PuHCl3 in P-1, triclinic / HSE06 / computed band gap 3.23 eV
Li8HgAl2 in R-3m / r2SCAN / computed band gap 0.00 eV
manganese thiogallate (MnGa2S4) in C2/c, monoclinic / HSE06 / computed band gap 2.50 eV [experiment: MnGa2S4 (I-4): band gap = 3.75 eV (single crystal, along c, spectroscopic ellipsometry)]
NiRuSn4 in I4/mcm / r2SCAN / computed band gap 0.00 eV
Li3CrU3S8 in R-3m, rhombohedral / r2SCAN / computed band gap 0.00 eV
K2MnSnBr6 in R-3, rhombohedral / r2SCAN+U+rVV10 / computed band gap 2.80 eV
Sc3NS2 in P-3m1, trigonal / HSE06 / computed band gap 0.00 eV
Ta2AlB6 in P6/mmm, hexagonal / r2SCAN / computed band gap 0.00 eV
LaNpBr6 in P-6, hexagonal / r2SCAN+U / computed band gap 2.74 eV
C14H12F12I2N2 in P-1, triclinic / r2SCAN+rVV10 / computed band gap 4.22 eV
Tl5V3Cl12 in P-62m, hexagonal / HSE06 / computed band gap 0.00 eV
RaRu2O6 in P-31m / r2SCAN / computed band gap 0.88 eV